HfNb2Te6 (space group #162) / SCAN (remark: doubtful: it includes the strain energy of another functional's geometry) / excess enthalpy over a mechanical mixture of P-3m1 HfTe2 and P-3m1 NbTe2 29.9 meV atom⁻¹
InAl7As5Bi3 (space group #160), on the lattice of InAl7As5Sb3 / HSE06 / calculated VBM–CBM gap 0.60 eV
BeZn3S4 (space group R3m) / r²SCAN+D3(BJ) / average high-frequency dielectric constant 5.297 / orientationally averaged refractive index in the long-wavelength limit 2.302 / linear birefringence (e-ray index minus o-ray index) 0.016
Nb3Mo3AlSn (space group #146) / OFR2 / E_f -0.20 eV/atom
PtCuAl (space group #44) / optB86b-vdW / calculated VBM–CBM gap 0.00 eV
Pb2CdSnTe4 (space group #99), -1.6% biaxial strain in the (110) plane / PET-OMAD-S (machine-learned potential) (remark: without LO-TO splitting) / top zone-centre optical mode 126 1/cm
Zn2SSe (space group R3m) / PBEsol / softest optical mode frequency at q = 0 (negative if unstable) 60.68 1/cm / lattice thermal conductivity at 300 K, averaged over x, y and z 17.49 W/m-K / lattice contribution to the thermal conductivity normal to the c axis at 300 K 17.55 W/m-K / c-axis lattice thermal conductivity at 300 K 17.36 W/m-K / direction-averaged lattice contribution to the thermal conductivity at 300 K with every element isotopically pure 18.30 W/m-K
CrGaNb2O8 (space group C2/m) / PBEsol+U / maximum spin magnetic moment on a single atom 2.977 μB
YNiB2 (space group #38), +2.25% uniaxial strain along [100] / HSEsol / softest optical mode frequency at q = 0 (negative if unstable) 138.4 1/cm
KHI2 (space group I4/mcm) / r²SCAN+D4 / cell volume per atom 34.1 Å3/atom
MgScPt (space group #63) / BEEF-vdW / E_f -0.86 eV/atom
ordered SrLiSi0.5Ge0.5 (space group #99) / PBEsol / E_f -0.37 eV/atom
MoNi (space group #51), +2.25% shear strain between [001] and [100] / PBEsol / softest optical mode frequency at q = 0 (negative if unstable) 72.31 1/cm
Ga2AlIn5N8 (space group P1) / BEEF-vdW / excess enthalpy over a mechanical mixture of Pmn21 GaAl3N4 and Pmn21 GaIn3N4 16.72 meV atom⁻¹
Mg3Hg3S4Te2 (space group P3m1) / PBEsol (remark: without LO-TO splitting) / top zone-centre optical mode 362 1/cm
ordered Cd0.625Hg0.375S (space group #156) / PET-MAD-S 1.6+D3(BJ) (machine-learned potential) / incompressibility 61 GPa
LaNiSn (space group #194) / PBEsol / mass per unit volume 7.655 g/cm³ / mean nearest-neighbour (NN) spacing 2.822 Å / lattice parameter a 4.516 Å / cell length c 7.770 Å / average distance from the Sn site to its 3 nearest neighbors 2.607 Å
Au2InSn (space group #160) / r²SCAN / ρ_0 × λ (∥ c) 11.37 10⁻¹⁶ Ω m²
PbZrO3 (lead zirconate) (space group #161) / LDA / cell volume per atom 13.8 Å3/atom [experiment: PbZrO3 (Pbam): volume = 14.27 Å³/atom (100 K, diffraction)]
MgZrIrTl (space group #216) / DD-RSH-CAM / calculated VBM–CBM gap 0.73 eV
Cu2ZnSnSe4 (CZTSe) (space group #121), -2% biaxial strain in the (110) plane / PBEsol / cell volume per atom 22.1 Å3/atom [experiment: unstrained Cu2ZnSnSe4 (I-42m): volume = 22.93 Å³/atom (diffraction)]
Nb2PtAu (space group P4/mmm) / HSEsol+SOC / cell volume per atom 16.1 Å3/atom
Cd2Ge2AsP3 (space group C2), -1% uniaxial strain along [100] / PET-OMat-S (machine-learned potential) (remark: without LO-TO splitting) / top zone-centre optical mode 360 1/cm
Y4AuZn (space group #123) / WC / D(E) averaged from about 0.2 eV below to about 0.2 eV above E_F 1.522 states/eV per atom
TaNb5N6 (space group #189) / r²SCAN / D(E) averaged from about 0.4 eV below to about 0.4 eV above E_F 0.190 states/eV per atom
NaCl-type magnesium selenide, -1% biaxial strain in the (001) plane / r²SCAN / cell volume per atom 20.1 Å3/atom
ordered Cd0.6Zn0.4Se0.4Te0.6 (space group #44), -2% biaxial strain in the (010) plane / HSE06 / lattice parameter a 4.294 Å / cell parameter along the b axis 4.479 Å / cell length c 30.57 Å / mass per unit volume 5.697 g/cm³ / mean nearest-neighbour (NN) spacing 2.647 Å / shortest Te–X distance (X in the first shell) 2.655 Å
Si3As4 (space group Fd-3m) / LDA / cell volume per atom 19.3 Å3/atom
Zn6S5Se (space group P31m) / HSE12 / calculated VBM–CBM gap 3.63 eV
VMoIrRh (space group #47) / MS-PBEl / D(E) averaged from about 0.2 eV below to about 0.2 eV above E_F 0.810 states/eV per atom / mean Fermi velocity ⟨v_F⟩ 5.144 10⁵ m/s
Ni6GeSi2 (space group #174), on the lattice of Pd6GeSi2 / PBEsol / D(E) averaged from about 0.2 eV below to about 0.2 eV above E_F 0.410 states/eV per atom
MgCdZn2Te4 (space group I-4) / TASK / m_h* (harmonic average over directions) 0.329 mₑ